Calculated properties

Formula  Space group  Case  Method  V/N [Å^3/atom]  experiment
LuInN2  No. 123  -  DFT-PBE  13.3  -
TiPt3Si4  No. 6  biaxially strained by +3% in the (001) plane  DFT-PBE  16.0  -
NaCrTeS4  P2/m  -  SevenNet-0 (machine-learned potential)  23.6  -
Ti2CO6  No. 21  -  DFT-PBE  15.4  -
TaNb3As2P2  No. 8  under uniaxial strain of -1.6% in the [010] direction  DFT-PBE  16.7  -
La2YLuO6  No. 8  -  DFT-PBE  15.0  -
bromine(III) fluoride  No. 36  biaxially strained by +0.5% in the (001) plane  PBE+D3(BJ)  17.1  unstrained BrF3 (Cmc21): volume 16.07 Å³/atom (diffraction)
KIn2CP  No. 99  -  DFT-PBEsol  25.0  -